Simulation summary

With LDA, we obtain for ordered AlAs0.25Sb0.75 (Amm2) a directionally averaged hole effective mass (harmonic mean) of 0.175 mₑ.
Calculations on 1T-PtS2 (+3% equibiaxial strain in (10-10)) with rVV10 (remark: without LO-TO splitting) yield a highest-frequency Γ mode without LO–TO splitting of 312 cm^-1. In the lab, PtS2 (P-3m1) shows a highest zone-centre phonon of 343 cm⁻¹ (film, Raman).
With PBEsol, we obtain for Ba1 Mg1 Se4 Zr1 (P4/nbm) a low-frequency dielectric constant of 8.5.
Calculations on Au1 Cu1 In1 Pd1 (Pmmm) with MS-B86bl yield a V/N of 15.8 Å^3/atom.
With HSE06, we obtain for Ag6 Al1 Cd1 (P4/mmm) (remark: doubtful: it includes the strain energy of another functional's geometry) a formation energy of -0.05 eV/atom.
Calculations on Ca1 Sr1 Zn1 (P4/nmm) with AM05 yield an electronic density of states near the Fermi level (within about 0.2 eV) of 1.177 states/eV per atom.
With HISS, we obtain for Nb2 Ru1 (P-3m1) (remark: without LO-TO splitting) a highest-frequency Γ mode without LO–TO splitting of 265 cm^-1.
Calculations on Cu6 Pt1 Rh1 (P4/mmm) with MACE-MPA-0 (machine-learned potential) yield a formation energy of -0.06 eV/atom.
Calculations on Li2 Sb1 Te4 Y1 (P2/m) with PET-OMAD-S (machine-learned potential) yield an incompressibility of 34 GPa.
With LDA, we obtain for Pb2 Se2 Te1 Zn1 (P-3m1) (cell parameters taken from Pb2CdSe2Te) an electronic density of states near the Fermi level (within about 0.2 eV) of 0.031 states/eV per atom.
With PBEsol, we obtain for ordered MoAs1.75P0.25 (P3m1) a V/N of 18.1 Å^3/atom.
Calculations on PbC2O4 (C2/c) with r2SCAN+rVV10 (remark: without LO-TO splitting) yield a highest-frequency Γ mode without LO–TO splitting of 1613 cm^-1.